formula  space group  method  result  experiment
cubic Li2AuIn  No. 216  r2SCAN, for the best-conducting or the mean polarisation  first plasmon energy E_p (best-conducting or mean polarisation) 3.08 eV  -
monoclinic zirconium trisulphide (ZrS3)  No. 11  rev-vdW-DF2  E_f -1.33 eV/atom  formation enthalpy = -619.8 kJ/mol (powder, assessed value from Chemical Thermodynamics of Zirconium)